F6 O6 Sb4 Zn3 in I-43m was studied in r2SCAN, where its calculated least direct gap equals 3.55 eV and its calculated band gap with spin-orbit coupling equals 3.50 eV. Within r2SCAN+rVV10, Al1 Cu1 Te4 Zn2 in I-42m is found to have a rms displacement at 298 K (Te, c) of 0.101 Å and a rms displacement at 298 K (Te, perpendicular to c) of 0.101 Å. Electrons in Mg2SeS in R-3m was studied in r2SCAN + SOC, where its Seebeck coefficient at 600 K (doping 1e+18 per cm³) equals -539 μV/K, its Seebeck coefficient at 600 K (doping 1e+19 per cm³) equals -342 μV/K, its Seebeck coefficient at 600 K (doping 1e+20 per cm³) equals -159 μV/K and its Seebeck coefficient at 600 K (doping 1e+21 per cm³) equals -46 μV/K. CaTiIrO6 in P-31c was studied in r2SCAN, where its percent change of axes for 1 percent of volume (a) equals 0.15 and its percent change of axes for 1 percent of volume (c) equals 0.70. Within r2SCAN+rVV10, As4 Ge1 Se8 in F-43m is found to have an energy above hull of 47 meV/atom, a cohesive energy of 3.04 eV/atom and a density of 5.05 g/cm³. Within r2SCAN, BaSnSi3O9 in P-6c2 is found to have a mean linear thermal expansion at 300 K of 2.6 ppm/K, a mean linear thermal expansion from 300 to 1000 K of 3.8 ppm/K, a fully quasi harmonic thermal expansion at 300 K of 2.6 ppm/K, a mean Gruneisen parameter at 300 K of 0.47, a thermal pressure at 300 K of 0.91 MPa/K and a zero point swelling of 0.58 % of volume. Within r2SCAN, Mn1 Pd2 Sn1 in Fm-3m is found to have a mean on site force constant (Pd) of 69 N/m, a mean on site force constant (Mn) of 92 N/m and a mean on site force constant (Sn) of 132 N/m. N-type conduction in Ca1 O12 Sn4 Sr3 in Pm was studied in r2SCAN + SOC, where its highest power factor over relaxation time (300 K) equals 2.6 ×10¹⁰ W/(m K² s), its highest power factor over relaxation time (600 K) equals 7.2 ×10¹⁰ W/(m K² s) and its highest power factor over relaxation time (900 K) equals 13 ×10¹⁰ W/(m K² s). Hf1 N1 O3 Ta1 in P21 (temperature: 300 K) was studied in r2SCAN, where its median free path (heat carriers) equals 54 nm, its median speed (heat carriers) equals 3.0 km/s and its median lifetime (heat carriers) equals 15 ps. Within r2SCAN + SOC, n-type conduction in Cd1 Hg1 Te2 in Cm (remark: The undoped crystal's own electrons and holes change the coefficient by 10 μV/K or more up to 10¹⁸ per cm³ at 600 K and up to 10¹⁸ at 900 K, and the second set's often at heavier doping and lower temperature too. Those values hang on the gap, and on giving electrons and holes the same relaxation time. r2SCAN usually makes a gap too narrow. HSE06 gives these bands a gap of 0.46 eV) is found to have a Seebeck coefficient at 300 K (doping 1e+18 per cm³) of -82 μV/K and a Seebeck coefficient at 300 K (doping 1e+19 per cm³) of -39 μV/K. ζ-Fe2N-type W2C was studied in r2SCAN, where its mean on site force constant (W) equals 280 N/m and its mean on site force constant (C) equals 315 N/m. wurtzite InAs in P63mc (at 300 K) was studied in r2SCAN+rVV10, where its lattice thermal conductivity equals 24 W/(m K), its isotopically pure lattice thermal conductivity equals 24 W/(m K), its lattice thermal conductivity in 100 nm grains equals 7.6 W/(m K), its lattice thermal diffusivity equals 17 mm²/s, its isochoric heat capacity equals 1.40 MJ/(m³ K) and its heat capacity weighted anharmonic linewidth percent of frequency equals 1.0. In experiments on InAs (P63mc), the thermal conductivity is 14 W/(m K) (nanostructure, 70 nm, along c, 295 K, 3-omega on suspended single nanowires). Au2 Ba1 S4 Sn1 in C2221 was studied in r2SCAN+rVV10 and r2SCAN (remark: signs depend on the cell's orientation), where its piezoelectric strain coefficient (d14) equals 4.5 pC/N, its piezoelectric strain coefficient (d25) equals 2.6 pC/N and its piezoelectric strain coefficient (d36) equals -4.0 pC/N. Electrons in InBF4 in Pnma was studied in HSE06 + SOC, where its highest power factor over relaxation time (300 K) equals 7.5 ×10¹⁰ W/(m K² s), its highest power factor over relaxation time (600 K) equals 24 ×10¹⁰ W/(m K² s) and its highest power factor over relaxation time (900 K) equals 39 ×10¹⁰ W/(m K² s). Ba1 Mg3 Sn2 in C2/m was studied in HSE06 + SOC, where its undoped Seebeck coefficient (300 K) equals 14 μV/K, its undoped Seebeck coefficient (600 K) equals 18 μV/K and its undoped Seebeck coefficient (900 K) equals 20 μV/K. Mobile holes (h⁺) in Al1 Cd1 Cu1 S3 in Cm was studied in HSE06 + SOC, where its Seebeck coefficient at 300 K (doping 1e+18 per cm³) equals 598 μV/K, its Seebeck coefficient at 300 K (doping 1e+19 per cm³) equals 399 μV/K, its Seebeck coefficient at 300 K (doping 1e+20 per cm³) equals 202 μV/K and its Seebeck coefficient at 300 K (doping 1e+21 per cm³) equals 41 μV/K. Within HSE06, Be1 H4 N1 O4 P1 in Pna21 is found to have an electronic permittivity of 2.43, a refractive index of 1.56, a birefringence of 0.020, a reflectance below the gap of 0.047 and an electronic polarisability of 7.11 Å³ per formula unit. Within r2SCAN+rVV10, B1 Bi1 S4 Sn1 in P21 (temperature: 300 K) is found to have a median speed (heat carriers along the worst direction) of 0.97 km/s and a median lifetime (heat carriers along the worst direction) of 13 ps. AgGaAl4S8 in P-42m was studied in r2SCAN, where its electronic permittivity equals 4.87, its ionic permittivity equals 2.60, its refractive index equals 2.21, its birefringence equals 0.035, its reflectance below the gap equals 0.142 and its electronic polarisability equals 40.9 Å³ per formula unit. Within r2SCAN, PtSbS in P213 is found to have a rms displacement along one axis at 0 K (Pt) of 0.032 Å, a rms displacement along one axis at 0 K (Sb) of 0.034 Å and a rms displacement along one axis at 0 K (S) of 0.051 Å. Within r2SCAN, Br2 Hg5 O4 in Ibam is found to have an electronic permittivity of 5.91, an ionic permittivity of 12.6, a refractive index of 2.43, a birefringence of 0.098, a reflectance below the gap of 0.174 and an electronic polarisability of 32.6 Å³ per formula unit. Ni1 S4 Zr2 in Cm was studied in r2SCAN (remark: may be too low, without LO-TO splitting), where its highest phonon frequency equals 403 cm-1. Ca2 N1 in R-3m was studied in r2SCAN, where its phonon-limited resistivity at 300 K equals 9.8 μΩ cm. GaMoSbO6 in P42nm was studied in r2SCAN and HSE06, where its static dielectric constant equals 15.0.